Simulation summary

LaPt₃B (lanthanum platinum boride) [P4mm] | r2SCAN meta-GGA | mean atomic volume 16.8 Å3/atom
stannite Cu₂HgGeS₄ [I4̄2m] | r2SCAN meta-GGA | mean atomic volume 20.0 Å3/atom; vs lab value: volume = 19.84 Å³/atom (diffraction)
BaSrAlGe [P3m1] | r²SCAN+rVV10 | mean atomic volume 36.7 Å3/atom
antifluorite potassium hexachloroplatinate | r²SCAN+rVV10 | mean atomic volume 25.0 Å3/atom; vs lab value: volume = 25.78 Å³/atom (295 K, diffraction)
CdBeSiSe4 [I-4] | r²SCAN+rVV10 | mean atomic volume 23.4 Å3/atom
Hf₂CS MAX phase [P6₃/mmc] | r²SCAN+rVV10 | mean atomic volume 14.7 Å3/atom
Ba4Pd11Cd2H2 [R-3m] | r2SCAN meta-GGA | mean atomic volume 19.9 Å3/atom
BaPr4Ni5 [Cmcm] | DFT (PBEsol) | mean atomic volume 23.6 Å3/atom
beta-germanium diselenide [P2₁/c] | optB86b-vdW | mean atomic volume 29.0 Å3/atom
La₂ON [R3̄m] | r2SCAN meta-GGA | mean atomic volume 17.8 Å3/atom
cobalt monogermanide (CoGe) [Pnma] | r2SCAN meta-GGA | mean atomic volume 13.1 Å3/atom
half-Heusler TaIrGe | r²SCAN+rVV10 | mean atomic volume 17.7 Å3/atom